## orthorhombic SrCaMgPSb [Cmc21]
PET-OMAD-S (machine-learned potential) results
volume: 28 Å3/atom

## tetragonal TaAl5 [P4/mmm]
PBEsol results
volume: 16 Å3/atom

## Sc2AuIn [P4/mmm], at 2 GPa
HSE06 results
volume: 21 Å3/atom

## cubic Cu3GeN [Pm-3m]
MS2 results
volume: 12 Å3/atom

## TiTaIr2 [Pm]
r²SCAN+SOC results
volume: 16 Å3/atom

## hexagonal Ti3ZnO [P63/mmc]
r2SCAN results
volume: 14 Å3/atom

## trigonal CdSn2Se2Te [P3m1], +3% isotropic strain within the (0001) plane
HSE06 results
volume: 28 Å3/atom

## monoclinic GaAl2N2As [Cm]
PBEsol results
volume: 14 Å3/atom

## tetragonal HgBe4S5 [I-4m2], -1% uniaxial strain parallel to [110]
PET-OMAD-S+D3(BJ) (machine-learned potential) results
volume: 15 Å3/atom

## monoclinic B4As3P [Cm]
PBEsol results
volume: 13 Å3/atom

## AgCdIrH6 [F-43m]
PBEsol results
volume: 9 Å3/atom

## TaMoCoPt [P-1]
HISS results
volume: 14 Å3/atom

## tetragonal ordered Cd0.2Hg0.4Zn0.4Se [I-4m2]
HSE06 results
volume: 27 Å3/atom

## orthorhombic NbVW2 [Cmmm]
HSE06 results
volume: 16 Å3/atom

## cubic CsK2P [Fm-3m]
LDA results
volume: 31 Å3/atom

## rhombohedral Ta3Mo2 [R-3m]
r2SCAN results
volume: 17 Å3/atom

## trigonal Ti3Sn2S5Se5 [P3m1], pressurized to 4 GPa
rVV10 results
volume: 21 Å3/atom

## tetragonal TeSe2 [P41212]
HSE06 results
volume: 32 Å3/atom

## monoclinic H4SnN2F2 [C2/m]
r²SCAN+D3(BJ) results
volume: 9 Å3/atom
experiment: volume = 9.46 Å³/atom (293 K, diffraction)

## cubic RhAsSe [P213], pressurized to 10 GPa
PET-OMat-S (machine-learned potential) results
volume: 17 Å3/atom

## trigonal Ti2W7 [P-3m1]
optB88-vdW results
volume: 16 Å3/atom

## monoclinic Sr3Al2As4 [C2/m]
HSE06 results
volume: 28 Å3/atom

## tetragonal NbPt [P4/mmm]
mBEEF results
volume: 16 Å3/atom

## tetragonal ordered PbS0.2Se0.4Te0.4 [I4mm]
TM results
volume: 30 Å3/atom